Calculated properties

Task: estimate the PET-OMAD-S (machine-learned potential) result for CuPt-type Ga2AsSb.
Answer: V/N 25.6 Å^3/atom

Task: estimate the HSE06@PBE result for AlGa2N3 [I-4m2].
Answer: computed smallest direct gap 3.761 eV
In experiments on AlGa2N3 (alloy, P63mc), the band gap is 4.09 eV (film, photoluminescence peak).

Q: What does GGA-PBEsol give for MnFe7 [Cmmm]?
A: The a is 2.778 angstrom, the cell length b is 3.930 angstrom, the unit-cell parameter c is 15.82 angstrom, the mass density is 8.575 g/cm3, the average nearest-neighbor distance ⟨d_NN⟩ is 2.406 angstrom and the shortest Mn–neighbor distance in the first coordination shell is 2.406 angstrom.

Task: estimate the PET-OMat-S (machine-learned potential) result for In4Ga3Sb6As [R3m].
Answer: bulk modulus K 40 GPa

Q: What does GGA-PBEsol give for Mg2SnSiO6 [Cm] (remark: without LO-TO splitting)?
A: The highest-frequency Γ mode without LO–TO splitting is 940 cm^-1.

Q: What does PBE+U give for AgCr2ReO8 [I-4]?
A: The magnetic moment is 0.33 Bohr magnetons per atom.

Q: What does GGA-PBE give for IrNiCu2 [Pmm2]?
A: The formation energy per atom is 0.08 eV per atom.

Q: What does GGA-PBEsol give for CsYAg8 [C2/m] (remark: doubtful: it includes the strain energy of another functional's geometry)?
A: The formation energy per atom is 0.12 eV per atom.

Task: estimate the GGA-PBE result for a 2D slab of Pt2SSe3 (biaxial in-plane strain ε = +1.2%).
Answer: computed band gap E_g 1.29 eV

Q: What does GGA-PBE give for InGa4As5 [R3m]?
A: The a is 4.127 angstrom, the unit-cell parameter c is 50.67 angstrom, the mass density is 5.120 g/cm3 and the average nearest-neighbor distance ⟨d_NN⟩ is 2.503 angstrom.

Task: estimate the GGA-PBEsol result for rock-salt CaSe [Fm-3m] (+1.5% uniaxial strain along [110]).
Answer: direction-averaged hole mass m_h (harmonic mean) 0.379 m₀, strain energy E_s 1.295 meV per atom and uniaxial stress σ (positive in tension) 1.131 GPa

Task: estimate the PET-OMAD-S (machine-learned potential) result for LaB6 [Pm-3m] (remark: without LO-TO splitting).
Answer: highest-frequency Γ mode without LO–TO splitting 1236 cm^-1
In the lab, it shows a highest zone-centre phonon of 1258 cm⁻¹ (A1g, highest Raman-active mode, Raman scattering).

Q: What does GGA-PBEsol give for CdMnS2 [Cm] (under uniaxial strain of +1.6% in the [100] direction)?
A: The V/N is 22.9 Å^3/atom.

Q: What does GGA-PBE give for Pb5S2Se3 [R-3m]?
A: The mass density is 7.705 g/cm3, the average nearest-neighbor distance ⟨d_NN⟩ is 3.057 angstrom, the a is 4.335 angstrom, the unit-cell parameter c is 53.12 angstrom and the average distance from the Pb site to its 6 nearest neighbors is 3.066 angstrom.

Q: What does PBE+U give for Ag2NiGeO4 [Pc]?
A: The maximum site-projected spin moment is 1.790 μ_B.

Task: estimate the GGA-PBE result for Mg5Zn3S8 [R3m] (at 5 GPa).
Answer: electron effective mass 0.41 m₀